First-principles data

Crystal	Space group	Theory	Bulk modulus B [GPa]	measured
Sr8Bi5Br	I-4	r²SCAN+rVV10	31	-
KTiTaO5	Pnma	DFT-r2SCAN	79	-
brownmillerite Sr2In2O5	Ima2	DFT-r2SCAN	110	-
TaVC	P2/m	DFT-r2SCAN	249	-
ZrTaBe4	P6/mmm	DFT-r2SCAN	144	-
Ti3Nb2C4	C2/m	DFT-r2SCAN	223	-
BaCa2Ga2Al3	P63/mmc	r²SCAN+rVV10	50	-
Sc3MgCu4	R-3m	DFT-r2SCAN	90	-
stannite Cu2CdGeSe4	-	DFT-r2SCAN	64	-
Eu2Y	P63/mmc	r²SCAN+rVV10	24	-
Sc5Sb4Se	Immm	r²SCAN+rVV10	75	-
La3BiTe2	Cmmm	r²SCAN+rVV10	58	-
LiAgCl4	C2/c	r²SCAN+D4	16	-
V5Mn6Ga	Immm	DFT-r2SCAN	88	-
Rh3Te8	R-3	r²SCAN+rVV10	72	-
PbCeV2O8	I-4m2	r²SCAN+U	113	-
BaZnOTe	P63mc	DFT-r2SCAN	47	-
Sc6O	P-31m	DFT-r2SCAN	73	-
NiGaF6	R-3	DFT-r2SCAN	46	-
MnN	P63/mmc	DFT-r2SCAN	186	MnN (I4/mmm): bulk modulus = 173 GPa (powder, X-ray diffraction in a diamond anvil cell)
podlesnoite (BaCa2(CO3)2F2)	-	DFT-r2SCAN	66	-
rock salt InP	-	DFT-r2SCAN	85	bulk modulus = 130 GPa (6-coordinate, high-pressure phase)
CaTeO3	Pca21	r²SCAN+rVV10	30	-
Fe3Pt4Cu	P4/mmm	DFT-r2SCAN	218	-